Simulation summary

1. In<sub>3</sub>Al<sub>3</sub>PN<sub>5</sub> (P3m1): DFT-PBEsol atomic volume 14.1 Å^3/atom
2. MoWTe4 (P-3m1), 2 + 2 superlattice: DFT-HSE06 calculated band gap E<sub>g</sub> 1.18 eV
3. ordered Cs<sub>0.25</sub>Rb<sub>0.25</sub>Li<sub>0.5</sub>I (Imm2), +2% biaxial strain in the (100) plane, other dimensions held: MACE-MPA-0 (machine-learned potential) elastic strain energy 2.390 meV atom⁻¹, mean in-plane stress (negative in compression) 0.427 GPa
4. Zr<sub>3</sub>O (R-3c): DFT-r2SCAN unit-cell parameter a 5.657 Å, c lattice constant 15.58 Å, density ρ 6.684 g/cm^3, mean nearest-neighbour distance 2.270 Å; vs measured: a = 5.63, c = 15.592 Å (diffraction)
5. SrAg<sub>5</sub> (F-43m): DFT-r2SCAN lowest optical phonon frequency at Γ (imaginary shown as negative) 48.68 cm-1
6. NaCl<sub>2</sub> (C2/m): BEEF-vdW formation enthalpy -1.34 eV atom⁻¹
7. Ti<sub>2</sub>ZnGa<sub>5</sub> (Cmmm): DFT-PBEsol electronic DOS in a window of about ±0.2 eV centered on the Fermi energy 0.567 states/eV per atom, Hill shear modulus 78.17 GPa, polycrystalline Young's modulus (Hill) 190.4 GPa, Poisson's ratio from the Hill-averaged bulk and shear moduli 0.218, v<sub>L</sub> (polycrystal) 5.573 km/s, v<sub>t</sub> (polycrystal) 3.347 km/s
8. Ba<sub>2</sub>FeAgO<sub>6</sub> (Fm-3m): DFT-PBEsol (remark: not the ground state) v<sub>L</sub> (polycrystal) 5.462 km/s, v<sub>t</sub> (polycrystal) 2.956 km/s, elastic-constant Debye temperature T<sub>D</sub> 419.9 K